Calculated properties

crystal; space group; case; method; remark; result; experiment
ScInN₂; C2/m, no. 12; -; optB88-vdW; -; calculated minimum vertical band gap 1.502 eV; -
MoWO₆; P4mm, no. 99; -0.8% biaxial strain in the (001) plane; PBE; without LO-TO splitting; highest phonon wavenumber at q = 0 (without LO–TO splitting) 1010 cm⁻¹; -
SnPbGeSi; Pmm2, no. 25; -3% biaxial strain in the (001) plane; SCAN; -; density of electronic states g(E) within roughly 0.4 eV on either side of the Fermi level 0.086 states/eV per atom; -
CsInCl₄; P4₂/nmc, no. 137; at 8 GPa; PBEsol; -; electron effective mass m* 0.43 m0; -
K₂PdC₂; P-3m1, no. 164; -; revPBE; -; calculated bandgap energy 1.44 eV; optical gap 2.55 eV (at the absorption edge's inflection point, at an unstated temperature, by diffuse reflectance, on a powder)
SnSi₃Ge₄; Amm2, no. 38; +1.2% biaxial strain in the (001) plane; r²SCAN; -; "E_strained − E_unstrained 2.693 meV per atom; ⟨σ_∥⟩ (tension positive) 1.645 GPa"; -
ScAlBi₂; R-3m, no. 166; -; PBE; -; ΔE_f -0.12 eV per atom; -
NaAgClBr; R3m, no. 160; +1.5% biaxial strain in the (0001) plane; MS2; -; calculated bandgap energy 2.65 eV; -
Pt₂CdSe₃; P-3m1, no. 164; -; PET-OMat-S (machine-learned potential); -; "shear modulus (VRH average) 24.58 GPa; VRH-averaged elastic modulus E 64.19 GPa; stiffness matrix element C11 107.3 GPa; stiffness matrix element C12 40.35 GPa; stiffness matrix element C13 35.80 GPa; stiffness matrix element C33 69.88 GPa"; -
Ge₂STe; Pm, no. 6; -1.6% biaxial strain in the (001) plane; PET-OMat-S (machine-learned potential); -; lowest q = 0 optical phonon frequency ν_opt (minus sign if imaginary) 66.30 cm⁻¹; -
WMoTe₄; P2₁/m, no. 11; -1.2% biaxial strain in the (001) plane; optB88-vdW; -; density of electronic states g(E) within roughly 0.4 eV on either side of the Fermi level 0.284 states/eV per atom; -
SnGeSb₄Se₈; Cm, no. 8; -3% biaxial strain in the (010) plane; PET-OMat-S (machine-learned potential); -; volume per atom 27.8 Å³ per atom; -
In₂GaP₃; I-4m2, no. 119; -; MACE-MPA-0 (machine-learned potential); -; "stiffness matrix element C44 43.42 GPa; Poisson's ratio from the Hill-averaged bulk and shear moduli 0.300; calculated Vickers hardness (empirical relation) 4.977 GPa; polycrystalline longitudinal sound velocity 5.125 km s⁻¹; v_t (polycrystal) 2.740 km s⁻¹; elastic-constant Debye temperature T_D 312.8 K"; -
rhombohedral bismuth iron oxide; R3c, no. 161; -1% uniaxial strain along [0001]; PBEsol; -; volume per atom 12.0 Å³ per atom; unstrained BiFeO3 (R3c): volume 12.46 Å³/atom (298 K, diffraction)
TaAl₅; R-3c, no. 167; +1.5% uniaxial strain along [0001]; PBE; -; "density of electronic states g(E) within roughly 0.4 eV on either side of the Fermi level 0.293 states/eV per atom; σ (uniaxial, tension positive) 3.342 GPa"; -
Ba₃Sc₂O₅F₂; I4/mmm, no. 139; -; SevenNet-0 (machine-learned potential); -; lowest q = 0 optical phonon frequency ν_opt (minus sign if imaginary) 38.68 cm⁻¹; -
δ-molybdenum mononitride; P6₃mc, no. 186; -; PET-OMat-S (machine-learned potential); -; volume per atom 10.1 Å³ per atom; volume 10.01 Å³/atom (diffraction)
lithium zinc vanadate; P4₁22, no. 91; -; r²SCAN; -; highest spin moment of any atom 0.000 μB; -
Bi₄SeTe₅; Cm, no. 8; at 4 GPa; rev-vdW-DF2; -; density of electronic states g(E) within roughly 0.2 eV on either side of the Fermi level 0.105 states/eV per atom; -
rutile titanium(IV) oxide; P4₂/mnm, no. 136; -1% uniaxial strain along [100]; GW (G0W0@PBE); -; calculated bandgap energy 3.15 eV; unstrained TiO2 (rutile, P42/mnm): band gap 3.0 eV (bulk)
MgCdSSe; Pmm2, no. 25; +1% uniaxial strain along [010], other dimensions held; PBE; -; calculated bandgap energy 1.63 eV; -
barium manganese niobate; P-3m1, no. 164; -; r²SCAN; -; calculated E_CBM − E_VBM over the mesh k-points only (may exceed the true E_g, taken as 0 if below 0.1 eV) 1.18 eV; -
SnGeSi₂O₈; Imm2, no. 44; -; SevenNet-l3i5 (machine-learned potential); without LO-TO splitting; highest phonon wavenumber at q = 0 (without LO–TO splitting) 870 cm⁻¹; -
HfPtS₄; P2/m, no. 10; -; HSE06; -; calculated minimum vertical band gap 1.770 eV; -